Computed values

## tetragonal ZrHf2Mo [P4/mmm]
DFT-PBEsol results
calculated bandgap energy: 0.00 eV

## tetragonal Cd3SnTe4 [I-42m]
r2SCAN+SOC results
calculated bandgap energy: 0.92 eV

## monoclinic SnGeHgO2Cl2 [Cm]
DFT-HSE06 results
calculated bandgap energy: 2.80 eV

## SrCa2TeO6 [R-3]
DFT-HSE06 results
calculated bandgap energy: 5.29 eV

## trigonal SrMn2F6 [P-31m]
r2SCAN0 results
calculated bandgap energy: 5.81 eV

## tetragonal Tl2PBi [I-42d]
DFT-PBEsol results
calculated bandgap energy: 0.00 eV

## trigonal Al2BPAs2 [P3m1], +0.5% isotropic strain within the (0001) plane
HSE12s results
calculated bandgap energy: 1.06 eV

## orthorhombic Ca3VN3 [Cmcm]
TASK results
calculated bandgap energy: 1.48 eV

## hexagonal Pd2CdZn6 [P-62m]
DFT-PBEsol results
calculated bandgap energy: 0.00 eV

## monoclinic Zn2ZrTiN4 [P2/m]
DFT-r2SCAN results
calculated bandgap energy: 1.03 eV

## cubic YAu2Al [Fm-3m], lattice parameters set to ZrAu2Al values
WC results
calculated bandgap energy: 0.00 eV

## rhombohedral Ta2W4Mo [R-3m], +0.8% axial strain in the [0001] direction
DFT-HSE06 results
calculated bandgap energy: 0.00 eV

## trigonal WVS2Se2 [P3m1]
LDA (VWN) results
calculated bandgap energy: 0.00 eV

## cubic ScZn4Al [F-43m]
DFT-r2SCAN results
calculated bandgap energy: 0.00 eV

## 2H-WSe2 [P63/mmc]
LDA (VWN) results
calculated bandgap energy: 0.94 eV
experimental value: band gap 1.2 eV (2H, bulk, indirect)

## ZnV2O6 [Amm2]
DFT-HSE06 results
calculated bandgap energy: 3.29 eV
experimental value: ZnV2O6 (C2/m): band gap 2.09 eV (powder, diffuse reflectance)